Calculated properties

| compound | symmetry | theory | volume [Å³ per atom] | experimental value |
|---|---|---|---|---|
| CrTiAs2 | P-3m1, trigonal | r²SCAN | 17.1 | - |
| UZnBa2Se5 | Cmc2_1, orthorhombic | r2SCAN+rVV10 | 29.0 | - |
| VOF3 | P2_12_12_1, orthorhombic | r2SCAN+rVV10 | 11.7 | VOF3 (P21/c): volume = 13.02 Å³/atom (183 K, diffraction) |
| KAgScTe3 | P21/m | r2SCAN+rVV10 | 30.9 | - |
| In4Pd5Sr2 | Fmmm, orthorhombic | r²SCAN | 22.8 | - |
| AlCo3La3 | Cmcm, orthorhombic | r²SCAN | 22.1 | - |
| Mg2ScLa3 | P4/mmm, tetragonal | r²SCAN | 31.5 | - |
| Rh3Pr2Ge | R-3m, rhombohedral | r²SCAN | 18.8 | - |
| AlRh5Ti4 | P4/mmm, tetragonal | r²SCAN | 14.4 | - |
| Al12Au7Ca2 | P-3, trigonal | r²SCAN | 18.4 | - |
| K2Na(CO3)(HCO3)·2H2O | Pnma | r2SCAN+rVV10 | 11.2 | - |
| ZnPdRhY | F-43m, cubic | r²SCAN | 17.0 | - |
| RhCuRbCl6 | C2, monoclinic | r2SCAN+rVV10 | 26.7 | - |
| Ir3Ca2Ge5 | Ibam, orthorhombic | r²SCAN | 18.1 | - |
| RuNbSi | Pnma, orthorhombic | r²SCAN | 14.7 | - |
| Zr2MnNa3Se6 | C2/m, monoclinic | r²SCAN | 22.8 | - |
| ZrCuGeAs | P4/nmm | r²SCAN | 16.7 | - |
| MgTa3Ru4 | Pmmm | r²SCAN | 15.4 | - |
| Sn3MgSe4 | R-3m, rhombohedral | r2SCAN+rVV10 | 25.4 | - |
| InAu5Ge | P4/mmm, tetragonal | r²SCAN | 18.8 | - |
| In5MgSc2 | Pbam, orthorhombic | r²SCAN | 22.1 | - |
| AuAsP2O8 | C2/m, monoclinic | r²SCAN | 13.7 | - |
| Ta3ZnCa4N8 | R-3m, rhombohedral | r²SCAN | 12.1 | - |
| Dy2Co3Ge5 | C2/c | r²SCAN | 16.0 | - |
| GaAuSr2P | P2_1/m, monoclinic | r2SCAN+rVV10 | 26.7 | - |
| Ga2Ni6Mg3 | Im-3m, cubic | r²SCAN | 13.8 | - |
| Na2CrTi2Se6 | P-1 | r²SCAN | 22.5 | - |
| InScAg2S4 | I-4, tetragonal | r²SCAN | 24.4 | - |
| Ag3ScAs2O8 | C2/m, monoclinic | r²SCAN | 13.3 | - |
| ZrTm3K3S8 | R-3m, rhombohedral | r2SCAN+rVV10 | 25.7 | - |
| RhAcSiN | P4/nmm, tetragonal | r²SCAN | 17.4 | - |
| Al2FeSc8 | C2/m, monoclinic | r²SCAN | 21.4 | - |